First-principles data

- Al1 Na3 P2 (Ibam): DFT-HSE06 calculated band gap 2.17 eV
- Ca2Mg2As2O (I4/mmm): DFT-r2SCAN density 3.69 g/cm^3, decomposition energy (negative if stable) 12 meV per atom, E_coh 4.06 eV atom⁻¹
- Co1 Nb3 Se6 (P6_322): Meep, on r²SCAN extinction ratio of the wire-grid polariser at a wavelength of 365 nm 24.8 dB, wire-grid transmission for the passed polarisation at 365 nm 67 %
- Ga1 In2 (I4/mcm), (101) face: r²SCAN+rVV10 surface energy per unit area 0.60 J m⁻²
- Bi3 Te4 (R-3m): r²SCAN+rVV10 density 7.78 g/cm^3, decomposition energy (negative if stable) 69 meV per atom, E_coh 2.68 eV atom⁻¹, electronic density of states at the Fermi level N(EF) 0.50 per eV per atom
- As2 Ca4 S1 (I-42d): r²SCAN's bands fitted to HSE06's (with spin-orbit coupling) HSE06+SOC band gap of the bands used 2.30 eV
- GeS2 (P42/nmc): HSE06+D3 total magnetic moment per atom 0.00 μ_B/atom
- ordered Mg0.5Hg0.5S (P-4m2): DFT-r2SCAN shear modulus G 17 GPa, Young's modulus of elasticity 47 GPa
- BaLaGaO4 (P212121): DD-RSH-CAM with spin-orbit coupling calculated band gap 6.89 eV
- Ge1 H1 Ta1 (P-6m2): DFT-r2SCAN total magnetic moment per atom 0.00 μ_B/atom
- C1 Si3 Ti5 (P6_3/mcm): r²SCAN, from the optical spectrum plasma frequency of the conduction electrons 3.11 eV
- Ga1 S1 Sc2 (Cmcm), (101) face: r²SCAN+rVV10 WF 3.70 eV
- Co1 Ni1 Si1 (Pnma), (013) face: DFT-r2SCAN surface energy per unit area 1.98 J m⁻²
- PbDy2O2 (I4/mmm), (001) surface: DFT-r2SCAN surface energy per unit area 1.20 J m⁻²
- Al3 Co5 (P4/mmm): DFT-r2SCAN bulk modulus B 183 GPa
- Ba1 Co2 O8 P2 (P-3): r²SCAN+U average volume per atom 15.4 Å^3/atom; vs expt.: volume 15.01 Å³/atom (diffraction)